PET-OMat-S (machine-learned potential) gives V₃CuN [Pm3̄m] an arithmetic mean of the Voigt and Reuss shear moduli of 55.17 GPa, an aggregate Young's modulus Y (VRH) of 152.3 GPa, an elastic constant C11 of 356.2 GPa, an elastic constant C12 of 138.9 GPa, an elastic constant C44 of 33.77 GPa and a VRH Poisson's ratio of 0.380.
GW (G0W0 from r2SCAN) predicts that AuCl₃ [P2₁/c] (+4.5% shear, axes [001] and [010]) has a threshold energy for strong absorption (10 per micrometer) of 3.499 eV, a reflectance at 589 nm of 13.94 %, a RI at 589 nm of 2.192, an extinction coefficient at 589 nm of 0.000, a RI at 193 nm of 1.560 and an extinction coefficient at 193 nm of 1.284.
PET-OMat-S (machine-learned potential) gives Cs₂InCl₅ [P4/mmm] (uniaxially strained by +1% along [100], zero transverse strain) an E_strain of 0.187 meV atom⁻¹ and a σ_uniaxial (tensile > 0) of 0.156 GPa.
HSEsol predicts that BaCaAl₄Se₄Te₄ [C222] (+0.75% axial strain in the [010] direction) has a theoretical E_g (direct) of 3.254 eV.
LDA gives Mo₄AlSn [I422] a heat of formation of 0.28 eV atom⁻¹.
PBEsol predicts that MoMnRuZn [F4̄3m] has a heat of formation of 0.06 eV atom⁻¹.
SCAN+rVV10 gives Cs₂LiRuC₆N₆ [Fm3̄m] (remark: doubtful: it includes the strain energy of another functional's geometry) a heat of formation of -0.24 eV atom⁻¹.
SevenNet-l3i5 (machine-learned potential) predicts that MgV₂O₅ [Cmcm] (P = 12 GPa) (remark: doubtful: it relaxed to a cell whose proportions differ from the given one's by over 8%) has a mean atomic volume of 10.7 A^3/atom.
DD-RSH-CAM predicts that RbNiO6I [P312] has a threshold energy for strong absorption (10 per micrometer) of 4.848 eV, a reflectance at 589 nm of 10.29 %, a RI at 589 nm of 1.944, an extinction coefficient at 589 nm of 0.000, a RI at 193 nm of 1.285 and an extinction coefficient at 193 nm of 0.833.
r2SCAN predicts that Zr₃SiN [Cmcm] has a mean atomic volume of 16.6 A^3/atom.
PET-MAD-S 1.6 (machine-learned potential) gives Al₈Pb [I4/mmm] (constrained to the Al₈Ge lattice) an incompressibility of 119 GPa.
PET-OMAD-S (machine-learned potential) predicts that BeMg2SSe2 [Imm2] has a mean atomic volume of 21.6 A^3/atom.
PBEsol gives Li₃Sn [Fm3̄m] an elastic constant C44 of 38.36 GPa, a VRH Poisson's ratio of 0.220, a speed of sound (longitudinal, polycrystalline) of 4.183 km/s, a polycrystalline transverse sound velocity of 2.507 km/s and a Θ_D (elastic) of 320.0 K.
revPBE0 predicts that In₂Ga₃As₅ [Imm2] (+3% equibiaxial strain in (001), other strain components zero) has a theoretical bandgap energy of 0.82 eV. In the lab, Ga0.6In0.4As (alloy, F-43m) shows a band gap of 0.9 eV (polycrystal, direct, n-type, extrapolated to 0 K, optical absorption).
HSE06 predicts that KSrAs [P4/nmm] has a mean atomic volume of 38.3 A^3/atom.
r2SCAN+rVV10 gives InNi₂Al [P4/mmm] a theoretical bandgap energy of 0.00 eV.
r2SCAN+D3(BJ) predicts that CuC₂N₃ [Cmcm] (-2% axial strain in the [001] direction) has a theoretical E_g (direct) of 2.443 eV.
PET-OMat-S (machine-learned potential) predicts that Ta₂WSi₂C₅ [P3m1] has a heat of formation of 0.12 eV atom⁻¹.
PBEsol gives NaAgTlPO₄ [I4̄] an electron band mass of 0.61 m0.
r2SCAN+D3(BJ) gives ZrPtSSe₃ [Pm] a m_h* (harmonic average over directions) of 0.523 m0, an arithmetic mean of the Voigt and Reuss shear moduli of 23.33 GPa, an aggregate Young's modulus Y (VRH) of 58.40 GPa and a VRH Poisson's ratio of 0.252.
mBEEF predicts that GeCl₃ [R3̄] has a threshold energy for strong absorption (10 per micrometer) of 4.106 eV, a reflectance at 589 nm of 7.517 %, a RI at 589 nm of 1.756, an extinction coefficient at 589 nm of 0.000, a RI at 193 nm of 1.964 and an extinction coefficient at 193 nm of 0.341.
EV93 predicts that CmO2 [Fm-3m] (-1.5% biaxial strain in the (111) plane) has a largest atomic spin magnetic moment of 6.281 Bohr magnetons.
PBEsol gives Li₂MgSiS₄ [I4̄] a theoretical E_g (direct) of 3.498 eV.
PBEsol gives FeIr₈ [I4/mmm] an incompressibility of 355 GPa.
LDA predicts that LaV₂B₂ [I4/mmm] has a density of states N(E) averaged over approximately E_F ± 0.2 eV of 1.018 states/eV per atom.
LDA gives SrGe2I6 [C2/m] (-1% biaxial strain in the (001) plane) an electron band mass of 0.41 m0.
r2SCAN+rVV10 gives gray As [R-3m] (+3% uniaxial strain along [11-20]) an E_strain of 5.417 meV atom⁻¹ and a σ_uniaxial (tensile > 0) of 2.860 GPa.
PBEsol gives Rb₂Ge₃Te₅ [C2/m] a theoretical bandgap energy of 0.00 eV.
mBEEF gives ScP [Pm-3m] a mean atomic volume of 17.6 A^3/atom. In the lab, ScP (Fm-3m) shows a volume of 18.74 Å³/atom (diffraction).
sX-LDA predicts that In4NP2As [P3m1] has a theoretical bandgap energy of 0.00 eV.
r2SCAN predicts that MnZrF6 [R-3] has an incompressibility of 11 GPa.
HSE06 predicts that Cu3Au-type PdCu₃ (-1.5% axial strain in the [110] direction) (remark: doubtful: the k-mesh, or the interpolation on it, may be too coarse) has a density of states N(E) averaged over approximately E_F ± 0.2 eV of 0.253 states/eV per atom and a mean Fermi velocity ⟨v_F⟩ of 10.01 10⁵ m/s.